DFT results

In experiments on Ag (Fm-3m), the volume is 17.05 Å³/atom (293 K, diffraction). At the DFT (PBE) level, bcc silver (remark: doubtful) shows a volume of 18.0 Å³/atom.